Simulation summary

PET-OMAD-S (machine-learned potential) gives A15 Mo3Ge (Pm-3n) an E_f of -0.21 eV/atom. Measurements on it find a formation enthalpy of -21 kJ/mol.

PBEsol predicts that zinc-blende GaSb (F-43m) (remark: without LO-TO splitting) has a highest Γ-point phonon frequency of 218 cm-1. Experimentally, it has a highest zone-centre phonon of 226 cm⁻¹ (by Raman scattering, on a bulk sample).

PBE gives vanadium(III) nitride (P63/mmc) a mass density of 6.194 g cm⁻³, a mean nearest-neighbour (NN) spacing of 2.070 Å, an a-axis length of 2.754 Å, a unit-cell parameter c of 5.302 Å and an avg. NN distance at the V site (6 neighbors) of 2.070 Å. Experiment gives VN (B1 rock-salt, Fm-3m) a density of 6.102 g/cm³ (calculated from X-ray lattice constant).

PBEsol predicts that Ge5C3 (Pm) has an avg. NN distance at the C site (4 neighbors) of 2.037 Å.